Simulation summary

Ge$_{4}$SSe$_{2}$Te (space group No. 6), -3% uniaxial strain along [010] | LDA | harmonic mean of the directional hole effective masses: 0.505 m0
NiFe (space group No. 166) | MACE-MPA-0 (machine-learned potential) | atomic volume: 11.4 Å3/atom [measured: NiFe (P4/mmm): volume 11.49 Å³/atom (diffraction)]
InAlS3 (space group R3c) | PBE | harmonic mean of the directional hole effective masses: 0.686 m0
Hf3Cu4As2 (space group P-62m) | LDA | near-Fermi-level density of states (DOS, window half-width ≈ 0.2 eV): 0.367 states/eV per atom
cubic BaTiO3 (space group Pm-3m), +1% biaxial strain in the (001) plane | PBE | m$_{e}$*: 0.62 m0 [measured: BaTiO3 (P4mm): electron mass 6.5 m_e (n-type)]
MoW$_{3}$S$_{2}$Se$_{6}$, two-dimensional structure, +1.5% biaxial strain in its plane | PW91 | theoretical band gap: 1.40 eV
TaVO$_{5}$ (space group No. 11), -2% uniaxial strain along [100] | r2SCAN (remark: doubtful) | m$_{e}$*: 4.00 m0
In$_{2}$GeSiO$_{7}$ (space group No. 8) | PBE | bulk modulus K: 130 GPa